Within WC, orthorhombic TiVCr2N4 [Pmm2, orthorhombic] (at 4.5 GPa) (remark: doubtful) is found to have a calculated band gap of 0.00 eV.

orthorhombic MgCdSe2 [Amm2, orthorhombic] (-0.5% isotropic strain within the (100) plane) was studied in DFT-PBEsol, where its volume equals 27.9 Å³/atom.

rhombohedral HgAl4Sb4Te [R3m, rhombohedral] was studied in DFT-HSE06, where its calculated smallest direct gap equals 1.637 eV.

trigonal HfVS2Se2 [P-3m1, trigonal] was studied in r2SCAN+rVV10, where its energy of formation equals -1.34 eV/atom.

PtTaF6 [C2/m] was studied in r2SCAN+rVV10, where its density of states within about 0.2 eV of the Fermi level equals 0.488 states/eV per atom.

monoclinic Pb6CdSnSe8 [P2/m, monoclinic] (-1.5% strain applied along the [100] axis) was studied in DFT-PBEsol, where its energy relative to the unstrained cell equals 0.949 meV/atom and its uniaxial stress, positive in tension equals -0.714 GPa.

rhombohedral H4GeNBr3 [R3, rhombohedral] was studied in OFR2 (remark: doubtful: it includes the strain energy of another functional's geometry), where its energy of formation equals -0.63 eV/atom.

Within DFT-r2SCAN, NaLaZr2O6 [P4/mmm] is found to have a volume of 13.9 Å³/atom.

trigonal SbGa3N2P2 [P3m1, trigonal] was studied in MACE-MPA-0 (machine-learned potential), where its lowest optical phonon at the zone centre (negative if imaginary) equals 34.58 cm⁻¹.

tetragonal Y2Mn3NiSi4 [P-4m2, tetragonal] was studied in SevenNet-l3i5 (machine-learned potential), where its shear modulus (Hill average) equals 59.92 GPa, its Young's modulus (Hill average) equals 154.3 GPa, its elastic constant C11 equals 193.0 GPa, its elastic constant C12 equals 89.60 GPa, its elastic constant C13 equals 89.79 GPa and its elastic constant C33 equals 168.8 GPa.

tetragonal Nb2Co3Al [P4/mmm, tetragonal] was studied in DFT (LDA) (remark: doubtful: it includes the strain energy of another functional's geometry), where its energy of formation equals -0.31 eV/atom.

trigonal VTaNbN3 [P3m1, trigonal] was studied in PET-OMat-S (machine-learned potential), where its volume equals 10.3 Å³/atom.

monoclinic Sr2ZnO2I2 [C2/m, monoclinic] was studied in RS-DDH, where its calculated band gap equals 5.01 eV.

Within DFT-PBEsol, tetragonal K2SnBr6 [I4/m, tetragonal] (at the lattice parameters of K2GeBr6) is found to have a calculated smallest direct gap of 1.532 eV.

Within DFT-r2SCAN, trigonal Ga7AlN4P4 [P3m1, trigonal] (applied [0001]–[11-20] shear of +1.12%) is found to have an energy relative to the unstrained cell of 0.351 meV/atom and a shear stress of 0.632 GPa.

orthorhombic SiTe [Cmc2_1, orthorhombic] (+1.5% strain applied along the [001] axis) was studied in rev-vdW-DF2, where its energy relative to the unstrained cell equals 1.487 meV/atom and its uniaxial stress, positive in tension equals 1.271 GPa.

Within DFT-r2SCAN, Cd6SSeTe4 [Cm] is found to have a volume of 33.0 Å³/atom.

Within HSE12, tetragonal Pd2Co3Pt2Ni [I-4m2, tetragonal] is found to have a calculated band gap of 0.00 eV.

tetragonal MgMnCu4Zn2 [P4/mmm, tetragonal] (+3% isotropic strain within the (100) plane) was studied in PBEsol+DMFT, where its calculated band gap equals 0.00 eV.

hexagonal CdAl2C [P6_3/mmc, hexagonal] was studied in DFT-PBEsol, where its volume equals 14.3 Å³/atom.

orthorhombic MnCoPtNi [Pmmm, orthorhombic] was studied in TPSS (remark: doubtful), where its mean Fermi velocity equals 2.547 10⁵ m/s.

Within r2SCAN+rVV10, rhombohedral V4WC4O [R-3m, rhombohedral] is found to have a volume of 9.3 Å³/atom.

Within DFT-PBEsol, monoclinic TiNi5 [C2/m, monoclinic] is found to have a density of states within about 0.2 eV of the Fermi level of 1.050 states/eV per atom.

tetragonal TaW5Mo4 [P4/mmm, tetragonal] (+1.5% isotropic strain within the (001) plane) was studied in r2SCAN-L (remark: doubtful), where its density of states within about 0.2 eV of the Fermi level equals 0.544 states/eV per atom.

trigonal Nb2Au4Cd3 [P-3m1, trigonal] (at the lattice parameters of Zr2Au4Cd3) was studied in DFT-r2SCAN, where its bulk modulus equals 96 GPa.

Within SCAN, cubic TaW2 [Fd-3m, cubic] is found to have a density of states within about 0.2 eV of the Fermi level of 0.861 states/eV per atom.

hexagonal Pd3InSn2 [P6/mmm, hexagonal] was studied in RPA@r2SCAN (remark: doubtful: it includes the strain energy of another functional's geometry), where its energy of formation equals -0.54 eV/atom.

Within MACE-MPA-0 (machine-learned potential), trigonal IrCo4Ag [P3m1, trigonal] is found to have an elastic constant C44 of 47.32 GPa, a Poisson's ratio (Hill average) of 0.332, a longitudinal speed of sound in a polycrystal of 5.046 km/s, a transverse speed of sound in a polycrystal of 2.531 km/s and an elastic Debye temperature of 360.7 K.

Al2O3 [Pbca] was studied in DFT-PBEsol, where its volume equals 8.5 Å³/atom. As measured, Al2O3 (R-3c) has a volume of 8.47 Å³/atom (300 K, diffraction).

Within DFT-PBEsol, monoclinic Zr2PtNiSi4 [Pm, monoclinic] is found to have a density of states within about 0.4 eV of the Fermi level of 0.496 states/eV per atom.

Within DFT-r2SCAN, orthorhombic LaWO4 [Cmmm, orthorhombic] is found to have a density of states within about 0.2 eV of the Fermi level of 0.395 states/eV per atom, a shear modulus (Hill average) of 52.18 GPa, a Young's modulus (Hill average) of 142.3 GPa, a Poisson's ratio (Hill average) of 0.364, a longitudinal speed of sound in a polycrystal of 5.742 km/s and a transverse speed of sound in a polycrystal of 2.657 km/s.

Within DFT-r2SCAN, tetragonal Mo2Al3 [I4/mmm, tetragonal] (at 6 GPa) is found to have a reflectance at 589 nm of 53.59 %, a refractive index at 589 nm of 3.520, an extinction coefficient at 589 nm of 3.148, a refractive index at 193 nm of 2.253 and an extinction coefficient at 193 nm of 2.708.